Computed values

DFT-HSE06 run on CuO (F-43m), +2.4% uniaxial strain along [110], other dimensions held (remark: doubtful: the cells may differ in a second way, such as a distortion that only some of them made, so their differences needn't come from the stated change; without LO-TO splitting) finished: maximum zone-center phonon frequency (no LO-TO splitting) = 254 cm⁻¹ [experiment: unstrained CuO (monoclinic tenorite, C2/c): highest zone-centre phonon = 633.5 cm⁻¹ (powder, in situ Raman)]
DFT-r2SCAN run on Ti₃Au (P4/mmm), +2% biaxial strain in the (001) plane (remark: without LO-TO splitting) finished: maximum zone-center phonon frequency (no LO-TO splitting) = 290 cm⁻¹
PET-OMAD-S+D3(BJ) (machine-learned potential) run on TeS₂ (R3̄m), -1% biaxial strain in the (0001) plane (remark: doubtful: it relaxed to a cell whose proportions differ from the given one's by over 8%; without LO-TO splitting) finished: maximum zone-center phonon frequency (no LO-TO splitting) = 307 cm⁻¹
DFT-PBEsol run on HgZnS₂ (Pna2₁), +2% biaxial strain in the (001) plane, other dimensions held (remark: without LO-TO splitting) finished: maximum zone-center phonon frequency (no LO-TO splitting) = 306 cm⁻¹
DFT-PBEsol run on LaIn₂HgSi (I4mm) (remark: without LO-TO splitting) finished: maximum zone-center phonon frequency (no LO-TO splitting) = 275 cm⁻¹
DFT-HSE06 run on Ta₃WCo₂ (Fmm2), -0.75% biaxial strain in the (001) plane (remark: without LO-TO splitting) finished: maximum zone-center phonon frequency (no LO-TO splitting) = 368 cm⁻¹
r2SCAN+D3(BJ)-ATM run on NiAs-type MgTe (P6₃/mmc), +4.5% shear strain between [1-100] and [11-20] (remark: without LO-TO splitting) finished: maximum zone-center phonon frequency (no LO-TO splitting) = 314 cm⁻¹
DFT-PBEsol run on InAl₂GaAsBi₃ (Pm), on the lattice of InAl2GaAsSb3 (remark: without LO-TO splitting) finished: maximum zone-center phonon frequency (no LO-TO splitting) = 338 cm⁻¹
DFT-PBEsol run on Ga₂Al₃N₅ (R3m) (remark: without LO-TO splitting) finished: maximum zone-center phonon frequency (no LO-TO splitting) = 825 cm⁻¹
DFT-r2SCAN run on BiTlF₆ (R3̄), -1.2% biaxial strain in the (10-10) plane (remark: without LO-TO splitting) finished: maximum zone-center phonon frequency (no LO-TO splitting) = 511 cm⁻¹
DFT-PBEsol run on PdAuZn (Cm), -2.25% biaxial strain in the (001) plane, other dimensions held (remark: without LO-TO splitting) finished: maximum zone-center phonon frequency (no LO-TO splitting) = 220 cm⁻¹
DFT-r2SCAN run on Na₂SrSnBr₆ (R3) (remark: without LO-TO splitting) finished: maximum zone-center phonon frequency (no LO-TO splitting) = 160 cm⁻¹
DFT (LDA) run on Tl₂SnTe (I4̄2d) (remark: without LO-TO splitting) finished: maximum zone-center phonon frequency (no LO-TO splitting) = 165 cm⁻¹
DFT-PBEsol run on MgPt4ZnSb (P4/mmm) (remark: without LO-TO splitting) finished: maximum zone-center phonon frequency (no LO-TO splitting) = 317 cm⁻¹
GFN1-xTB (tight binding) run on Cu₃AgCl₄ (I4̄2m) (remark: without LO-TO splitting) finished: maximum zone-center phonon frequency (no LO-TO splitting) = 251 cm⁻¹
DFT-PBEsol run on BAl2N3 (Cc), -2% biaxial strain in the (100) plane (remark: without LO-TO splitting) finished: maximum zone-center phonon frequency (no LO-TO splitting) = 893 cm⁻¹